First-principles data

Crystal  Symmetry  System  Functional  Remark  Result  observed
rock-salt InP  Fm-3m  O substituting for P, 1 in 16  GGA-PBEsol  -  length of lattice vector a 5.439 Å; avg. dopant–NN distance (6 neighbors) 2.715 Å; change in average atomic volume -0.931 %  -
tetragonal Ca1 Ge1 H2 O4  I-42d  -  r²SCAN  -  hole conductivity effective mass (directional harmonic mean) 2.791 mₑ  -
orthorhombic Ge2 Si2 Ta1 Ti1  F222  -  r²SCAN  -  length of lattice vector a 4.904 Å; lattice parameter b 8.511 Å; c lattice constant 8.669 Å; crystallographic density Dx 7.897 g/cm3; mean nearest-neighbour distance 2.572 Å; minimum distance between any two atoms 2.552 Å  -
monoclinic Al2 Cu3(100) surface  C2/m  3.5 Å thick  GGA-PBE  -  average DOS within approximately ±0.2 eV of the Fermi level 0.380 states/eV per atom  -
tetragonal Ce1 Ge2 Ni2  I4/mmm  Ga substitutional on Ge (Ga_Ge), Ga doping level: 25%  r²SCAN  -  average DOS within approximately ±0.4 eV of the Fermi level 1.632 states/eV per atom  -
trigonal Al3 As1 P2(11-20) surface  P3m1  7.8 Å thick  r²SCAN  doubtful: it includes the strain energy of another functional's geometry  surface energy σ 1.0 J m⁻²  -
tetragonal C4 Hf1 Nb2 Ta1  P4mm  -  rVV10  -  average DOS within approximately ±0.4 eV of the Fermi level 0.318 states/eV per atom  -
monoclinic N4 Nb1 Ti1 Zr2(010) surface  C2/m  7.9 Å thick  r²SCAN  doubtful: it includes the strain energy of another functional's geometry  surface energy σ 2.7 J m⁻²  -
monoclinic As1 Ga2 In6 P6 Sb1  Cm  -  GGA-PBE  -  average bond length from In to its 4 closest atoms 2.615 Å; average bond length from Ga to its 4 closest atoms 2.489 Å  -
gray As  R-3m  -  MACE-MPA-0+D3(BJ) (machine-learned potential)  -  atomic volume 22 A^3/atom  volume 21.30 Å³/atom (4 K, diffraction)
rhombohedral B6 P1  R-3m  -  LDA  -  theoretical minimum direct energy gap 2.453 eV  -
MnBi2Se2Te2  R3m  sheet, 1 layer  MACE-MPA-0+D3(BJ) (machine-learned potential)  -  cleavage energy Ecl 0.5 J m⁻²  -
orthorhombic Ge2 Pt1 Zr1(100) surface  Pmn21  4.1 Å thick  GGA-PBE  -  work function φ 4.5 eV  -
trigonal N1 Nb1 Ta1  P31m  neutral Ta monovacancy (V_Ta), 27-atom supercell, elemental reference states  MACE-MPA-0 (machine-learned potential)  -  formation enthalpy 2.5 eV  -
MgS2  R-3m  (11-20) surface, 21.9 Å film  LDA  -  CBM depth below vacuum 4.3 eV  -
monoclinic N3 Nb1 Ta5  Cm  -  PET-OMAD-S (machine-learned potential)  -  K0 261 GPa  -
cubic F6 Rb2 Si1  Fm-3m  -  optB88-vdW  doubtful: it includes the strain energy of another functional's geometry  ΔHf -3.3 eV/atom  formation enthalpy -2838 kJ/mol (single crystal, 298 K)
zinc-blende CdTe  F-43m  neutral Cd vacancy, 32-atom cell  HSE  -  largest single-site spin moment (m_max) 0.163 μB  -
trigonal Ge2 Se1 Sn1 Te2(11-20) surface  P3m1  6.3 Å thick  rSCAN  doubtful: it includes the strain energy of another functional's geometry  surface energy σ 0.3 J m⁻²  -
rhombohedral Al1 N4 Sc3(11-20) surface  R-3m  4.7 Å thick  GGA-PBE  -  mean nearest-neighbour distance 2.063 Å; geometric slab thickness excluding atomic radii 3.104 Å; minimum distance between any two atoms 1.898 Å  -
tetragonal Al1 Ru2 Ta1  P4/mmm  Ir substitutional on Ru (Ir_Ru), 1 in every 16 substituted  GGA-PBEsol  -  average DOS within approximately ±0.4 eV of the Fermi level 0.316 states/eV per atom  -
monoclinic Se1 Sn2 Te1  C2/m  -  PET-OMat-S (machine-learned potential)  -  ΔHf -0.4 eV/atom  -
monoclinic As1 Ga1 In4 P4  Cm  -  HSE06@PBE  -  theoretical minimum direct energy gap 1.196 eV  -
rhombohedral Ag6 In1 Li1 O4  R-3m  -  MACE-MPA-0 (machine-learned potential)  -  arithmetic mean of the Voigt and Reuss shear moduli 3.19 GPa; Hill Young's modulus EH 9.39 GPa; elastic stiffness c11 55.80 GPa; elastic stiffness c12 50.02 GPa; elastic stiffness c13 47.11 GPa; elastic stiffness c33 54.22 GPa  -